Q: What does HISS give for BaPtAu4 (No. 65) (at a pressure of 2 GPa)?
A: The lowest optical phonon at the zone centre (negative if imaginary) is 45.37 cm⁻¹.

Task: estimate the DFT-PBEsol result for ordered AlP0.25As0.75 (No. 115) (+3% biaxial strain parallel to (001), zero out-of-plane strain).
Answer: theoretical smallest direct gap 1.269 eV

Task: estimate the DFT-PBEsol result for BaAu2Al3 (No. 191).
Answer: elastic constant C33 167.9 GPa, elastic constant C44 46.07 GPa, Drude plasma energy (mean over directions) 5.588 eV, Drude plasma energy (in the basal plane) 5.246 eV, Drude plasma energy (along c) 6.215 eV and resistivity times mean free path, ρλ (mean over directions) 13.49 10⁻¹⁶ Ω m²

Q: What does PET-OMat-S (machine-learned potential) give for Ca2Rh3Co (No. 166)?
A: The elastic constant C44 is 32.51 GPa, the Poisson's ratio (Hill average) is 0.318, the longitudinal speed of sound in a polycrystal is 4.819 km/s, the transverse speed of sound in a polycrystal is 2.488 km/s and the elastic Debye temperature is 320.1 K.

Task: estimate the DFT-r2SCAN result for BeZn2S3 (No. 156) (at a pressure of 1 GPa).
Answer: lowest optical phonon at the zone centre (negative if imaginary) 67.39 cm⁻¹, mean electronic relative permittivity 5.267, long-wavelength refractive index (mean over directions) 2.295 and birefringence (extraordinary less ordinary index) 0.022

Task: estimate the DFT-PBEsol result for WAlO4 (No. 65).
Answer: volume 9.9 Å³/atom
In experiments on WAlO4 (C2/m), the volume is 9.78 Å³/atom (diffraction).

Q: What does DFT-r2SCAN give for Au3SnBiSb (No. 63) (remark: doubtful: the cell and its end members may not have kept one structure)?
A: The energy of mixing from Au3SnSb2 and Au3SnBi2 in the I4/mmm structure is 4.201 meV/atom.

Task: estimate the DFT-r2SCAN result for CdZn2Ga (P4/mmm) (on the lattice of AuZn2Ga).
Answer: theoretical band gap 0.00 eV

Q: What does DFT-PBEsol give for Ba3Se2Te (No. 164)?
A: The hole mass (harmonic mean over directions) is 0.474 m_e, the shear modulus (Hill average) is 20.96 GPa, the Young's modulus (Hill average) is 52.98 GPa, the elastic constant C11 is 63.54 GPa and the elastic constant C12 is 20.31 GPa.

Q: What does DFT-PBEsol give for SnGeSi4 (Cm) (remark: doubtful: the gap is so narrow that the bands may be inverted)?
A: The electron effective mass is 0.26 m_e.

Task: estimate the DFT-PBEsol result for MoTi3CN (No. 38).
Answer: lowest optical phonon at the zone centre (negative if imaginary) -25.64 cm⁻¹

Q: What does DFT-PBEsol give for Li2PbBr4 (No. 12)?
A: The bulk modulus is 9 GPa.